Experimentally, ScAlO3 (perovskite, Pnma) has a density of 4.28 g/cm³. ScAlO3 [R3c] was studied in LDA, where its a equals 5.025 Å, its length of lattice vector c equals 13.02 Å, its density ρ equals 4.198 g/cm^3, its average distance from each atom to its closest neighbor equals 1.897 Å and its minimum atomic pair distance r_min equals 1.862 Å.
When Al4C3 (R-3m) is measured, a = 3.339, c = 24.996 Å (D71). Within LDA, rhombohedral tetraaluminium tricarbide [R-3m] is found to have an a of 3.312 Å and a length of lattice vector c of 24.77 Å.
In experiments on Hg2GeSe4 (low-temperature tetragonal, I-4), the density is 7.241 g/cm³ (150 K, calculated from lattice parameters, X-ray). Within GGA-PBE, Hg2GeSe4 [C2] is found to have an a of 8.225 Å, a b lattice parameter of 11.68 Å, a length of lattice vector c of 5.815 Å, a density ρ of 6.635 g/cm^3, an average distance from each atom to its closest neighbor of 2.502 Å and a mean bond length at the Ge site for 4-fold coordination of 2.414 Å.
Ga5PAs4 [R3m] was studied in GGA-PBEsol, where its a equals 3.971 Å and its length of lattice vector c equals 48.63 Å.
Within GGA-PBE, VNbO4 [Imm2] is found to have an a of 3.999 Å, a b lattice parameter of 6.218 Å, a length of lattice vector c of 8.727 Å, a density ρ of 3.181 g/cm^3, an average distance from each atom to its closest neighbor of 1.875 Å and a minimum atomic pair distance r_min of 1.837 Å.
Experimentally, HfPtSi (Pnma) has a = 6.549, b = 3.883, c = 7.506 Å (diffraction, on the paper's own axes). HfPtSi [Pnma] was studied in GGA-PBEsol, where its a equals 6.518 Å, its b lattice parameter equals 3.869 Å and its length of lattice vector c equals 7.493 Å.
Within GGA-PBE, a 2D sheet of In3Se2S is found to have an a of 4.031 Å, a b lattice parameter of 20.92 Å, an average distance from each atom to its closest neighbor of 2.627 Å, a separation of the outermost nuclei along the surface normal of 5.452 Å and a mean bond length at the Se site for 3-fold coordination of 2.672 Å.
Tantalum at the niobium position in NbMo2 [P-3m1] (on 1 of 9 sublattice sites) was studied in GGA-PBEsol, where its a equals 3.033 Å, its length of lattice vector c equals 6.184 Å, its average distance from the impurity site to the 12 nearest atoms equals 2.887 Å and its ΔV_atom/V_atom equals 0.058 %.
In experiments on CrO2 (P42/mnm), a = 4.422, c = 2.918 Å (tetragonal) and the density is 4.83 g/cm³ (rutile). rutile chromium(IV) oxide was studied in GGA-PBEsol, where its a equals 4.400 Å, its length of lattice vector c equals 2.895 Å, its density ρ equals 4.978 g/cm^3, its average distance from each atom to its closest neighbor equals 1.887 Å and its minimum atomic pair distance r_min equals 1.887 Å.
Bismuth at the magnesium position in MgCdZn2S4 [Amm2] (on 1 of 4 sublattice sites) was studied in GGA-PBEsol, where its a equals 3.898 Å, its b lattice parameter equals 7.834 Å, its length of lattice vector c equals 11.46 Å, its average distance from the impurity site to the 4 nearest atoms equals 2.768 Å and its ΔV_atom/V_atom equals 2.678 %.
Experimentally, WN (P-6m2) has a = 2.893, c = 2.826 Å (hexagonal, WC type (Bh), possibly oxygen-containing). WC-type tungsten mononitride was studied in GGA-PBE, where its a equals 2.869 Å and its length of lattice vector c equals 2.900 Å.
Lead at the indium position in CuInSSe [R3m] (on 1 of 7 sublattice sites) was studied in GGA-PBE, where its a equals 4.019 Å, its length of lattice vector c equals 20.55 Å, its average distance from the impurity site to the 4 nearest atoms equals 2.903 Å and its ΔV_atom/V_atom equals 1.948 %.
Within GGA-PBE, Pb3S2Se [C2/m] is found to have an a of 14.23 Å, a b lattice parameter of 4.291 Å, a length of lattice vector c of 12.18 Å, a density ρ of 7.550 g/cm^3, an average distance from each atom to its closest neighbor of 3.012 Å and a lattice angle β of the conventional cell of 115.3 °.
Within GGA-PBEsol, NbWSi4 [P2_1/m] is found to have an a of 4.598 Å, a b lattice parameter of 4.569 Å, a length of lattice vector c of 7.932 Å, a density ρ of 7.754 g/cm^3, an average distance from each atom to its closest neighbor of 2.629 Å and a lattice angle β of the conventional cell of 90.50 °.
Within GGA-PBE, sodium at the lithium position in LiNbWO6 [R3] (on 1 of 4 sublattice sites) is found to have an a of 5.330 Å, a length of lattice vector c of 13.70 Å, an average distance from the impurity site to the 6 nearest atoms of 2.388 Å and a ΔV_atom/V_atom of 2.712 %.
In the lab, NaSn2 (C2/m) shows a = 13.392, b = 6.854, c = 15.489 Å (150 K, X-ray diffraction, on the paper's own axes). NaSn2 [C2/m] was studied in GGA-PBEsol, where its a equals 13.40 Å, its b lattice parameter equals 6.879 Å, its length of lattice vector c equals 15.43 Å and its lattice angle β of the conventional cell equals 102.5 °.
Within GGA-PBEsol, platinum at the ruthenium position in RuIr [R-3m] (on 1 of 16 sublattice sites) is found to have an a of 2.684 Å, a length of lattice vector c of 13.20 Å, an average distance from the impurity site to the 12 nearest atoms of 2.709 Å and a ΔV_atom/V_atom of 0.331 %.
Within r2SCAN+rVV10, iron at the molybdenum position (site 1 of 2) in Mo2V2SeTe7 [P3m1] (16.7% Fe-doped) is found to have an a of 3.550 Å, a length of lattice vector c of 27.62 Å, an average distance from the impurity site to the 6 nearest atoms of 2.642 Å and a ΔV_atom/V_atom of -0.176 %.
Within GGA-PBEsol, chlorine at the oxygen position in MgZnO2 [R-3m] (in-plane biaxial strain of +2.4%, (0001) orientation (pseudocubic {111}), 1-in-14 substitution) is found to have an a of 3.079 Å, a length of lattice vector c of 14.96 Å, an average distance from the impurity site to the 6 nearest atoms of 2.420 Å and a ΔV_atom/V_atom of 3.887 %.
Ba substituting for Sr in Sr2InAl7 [C222] (25% Ba) was studied in r²SCAN, where its a equals 6.440 Å, its b lattice parameter equals 11.24 Å, its length of lattice vector c equals 6.438 Å, its average distance from the impurity site to the 16 nearest atoms equals 3.564 Å and its ΔV_atom/V_atom equals 1.251 %.
Within GGA-PBEsol, Pt2STe [P2_1/m] is found to have an a of 6.556 Å, a b lattice parameter of 3.754 Å, a length of lattice vector c of 6.784 Å, a density ρ of 11.25 g/cm^3, an average distance from each atom to its closest neighbor of 2.380 Å and a lattice angle β of the conventional cell of 103.5 °.
CaY2Te4 [P2/m] was studied in GGA-PBEsol, where its a equals 7.419 Å, its b lattice parameter equals 4.336 Å, its length of lattice vector c equals 7.610 Å, its density ρ equals 5.193 g/cm^3, its average distance from each atom to its closest neighbor equals 3.035 Å and its lattice angle β of the conventional cell equals 108.0 °.
Within GGA-PBE, Ag5Cu2Al5 [P3m1] is found to have an a of 2.882 Å and a length of lattice vector c of 27.06 Å.
Within GGA-PBE, tin at the indium position in alpha-copper indium selenide (on 1 of 8 sublattice sites) is found to have an a of 5.886 Å, a length of lattice vector c of 11.84 Å, an average distance from the impurity site to the 4 nearest atoms of 2.759 Å and a ΔV_atom/V_atom of 0.780 %.